Compound & Space group & Case & Functional & Remark & Result & experimental value \\
\hline
CuAgLa & P$\bar{6}$m2 & - & MACE-MPA-0 (machine-learned potential) & - & E$_{f}$ -0.2 eV/atom & - \\
W4Ag & Fmmm & (010) surface, 8.9 Å film & PET-OMat-S (machine-learned potential) & - & surface energy 2.4 J/m² & - \\
Cd$_{2}$SSe & P3m1 & neutral Se vacancy ($\mathrm{V_{Se}}$) (site 1 of 2), 32-site supercell & HSE06@PBE & doubtful & calculated largest spacing between adjacent energy levels near the Fermi level 1.939 eV & - \\
MoSSe & P$\bar{3}$m1 & freestanding sheet, number of layers: 2 & PBE+D3(BJ) & - & calculated direct gap E$_{g}$,dir 1.603 eV & - \\
Al$_{5}$InN$_{6}$ & P3m1 & N-site Si ($\mathrm{Si_{N}}$) (site 6 of 6), 1 of 24 replaced & r²SCAN+rVV10 & - & calculated largest spacing between adjacent energy levels near the Fermi level 0.484 eV; calculated E$_{LUMO}$ − E$_{HOMO}$ 0.000 eV & - \\
SnHfS$_{4}$ & Imma & (110) face, t$_{film}$ = 10.3 Å & LDA & - & EA 5.4 eV & - \\
WHfN$_{2}$ & P$\bar{6}$ & - & GGA-PBE & - & DOS within ~0.4 eV of E$_{F}$ 0.162 states/eV per atom & - \\
α-CaF$_{2}$ & - & neutral F vacancy ($\mathrm{V_{F}}$), 48-site supercell & GGA-PBEsol & - & net spin magnetic moment per cell 1 μ_B; maximum spin magnetic moment on a single atom 0.043 μ_B & - \\
AlGa$_{2}$N$_{3}$ & Pm & - & GGA-PBEsol & - & unit cell dimension a 5.457 Å; b 3.153 Å; lattice constant c 7.721 Å; crystal density 5.210 g cm⁻³; average nearest-neighbor distance 1.914 Å; β (conventional cell) 90.04 degrees & - \\
PtRh & R$\bar{3}$m & (11$\bar{2}$0) face, t$_{film}$ = 9.5 Å & GGA-PBEsol & - & surface energy 2.5 J/m² & - \\
LuTaO4 & P2/c & (001) surface, 10.5 Å film & GGA-PBEsol & - & EA 3.1 eV & - \\
NbAlO$_{4}$ & Pbcn & O-site N ($\mathrm{N_{O}}$) (next to 1 Al and 2 Nb), 1 of 32 replaced & r²SCAN & - & net spin magnetic moment per cell 1 μ_B; maximum spin magnetic moment on a single atom 0.613 μ_B & - \\
HfZrN2 & I41/amd & (001) surface, 4.6 Å film & GGA-PBEsol & - & DOS within ~0.2 eV of E$_{F}$ 0.502 states/eV per atom & - \\
B20 NiSi & P213 & - & CHGNet 0.3.0 (machine-learned potential) & - & average volume per atom 11 A^3/atom & NiSi (Pnma): volume = 12.09 Å³/atom (diffraction) \\
Pt$_{3}$TeS$_{3}$Se$_{2}$ & Cm & neutral Se vacancy ($\mathrm{V_{Se}}$) (site 2 of 2), 27-site supercell & PBE+D3(BJ) & - & mean outward displacement of first-shell atoms from the defect site -0.036 Å; maximum atomic displacement in the host lattice 0.092 Å & - \\
Ga4AlAs5 & I-4 & (100) surface, 18.0 Å film & GGA-PBE & - & EA 4.0 eV & - \\
CuAuSb$_{2}$ & P$\bar{3}$m1 & (10$\bar{1}$0) face, t$_{film}$ = 11.3 Å & GGA-PBE & - & surface energy 0.3 J/m² & - \\
Nb$_{2}$AsP & Imm2 & (100) face, t$_{film}$ = 8.5 Å & GGA-PBE & - & DOS within ~0.2 eV of E$_{F}$ 0.710 states/eV per atom & - \\
In$_{4}$Ag$_{3}$Sb & Pm & Ag-site Pb ($\mathrm{Pb_{Ag}}$) (next to 1 Ag and 6 In), 16.7% Pb-doped & GGA-PBEsol & - & unit cell dimension a 5.704 Å; b 4.359 Å; lattice constant c 7.763 Å; average bond length at the dopant site (7 nearest neighbors) 3.140 Å; change in average atomic volume 5.075 % & - \\
Hf$_{2}$SnZrBa$_{4}$O$_{12}$ & I4/mmm & - & GGA-PBE & - & G$_{VRH}$ 95.37 GPa; aggregate Young's modulus Y (VRH) 236.4 GPa; maximum zone-centre vibrational frequency of the computational cell 765.8 1/cm & - \\
Hf3Nb5N8 & Amm2 & - & PET-MAD-S 1.6 (machine-learned potential) & - & average volume per atom 11 A^3/atom & - \\
anti-ThCr2Si2-type BiLa$_{2}$O$_{2}$ & - & - & PBE+D3(BJ) & - & DOS within ~0.4 eV of E$_{F}$ 0.163 states/eV per atom & - \\
Al$_{4}$Bi$_{2}$ScLaO$_{12}$ & P$\bar{4}$2m & - & GGA-PBEsol & doubtful: the cell and its end members may not have kept one structure & LaBiAl$_{2}$O$_{6}$–ScBiAl$_{2}$O$_{6}$ mixing energy (P42/mcm endmembers as reference) -2.207 meV atom⁻¹ & - \\
SnHfO$_{4}$ & Cmmm & (010) face, t$_{film}$ = 10.2 Å & GGA-PBEsol & - & surface energy 1.4 J/m² & - \\